Computed values

WAu$_{5}$ in Cmmm, no. 65
functional: DFT (r2SCAN)
volume: 17.2 Å3/atom

PtSe in R3m
functional: PET-OMAD-S (machine-learned potential)
volume: 18.9 Å3/atom

LaHg$_{3}$Al in I4mm, no. 107, -1% biaxial strain parallel to (001)
functional: HSEsol
volume: 23.1 Å3/atom

InB$_{3}$P$_{2}$Sb$_{2}$ in P$\bar{4}$m2, no. 115
functional: hybrid DFT (HSE06)
volume: 17.9 Å3/atom

Li$_{3}$Tl in Fm$\bar{3}$m, no. 225, P = 3 GPa
functional: DFT (r2SCAN)
volume: 16.6 Å3/atom
lab value: Li3Tl (Fm-3m) at ambient pressure: volume 18.55 Å³/atom (diffraction)

SnGe7 in P-4m2
functional: r2SCAN+SOC
volume: 24.3 Å3/atom

AuMg5 in P-62m
functional: MS-B86bl
volume: 20.3 Å3/atom

Ir6Zn3ZrAl2 in Immm, -0.75% biaxial strain in the (100) plane
functional: DFT (PBEsol)
volume: 13.9 Å3/atom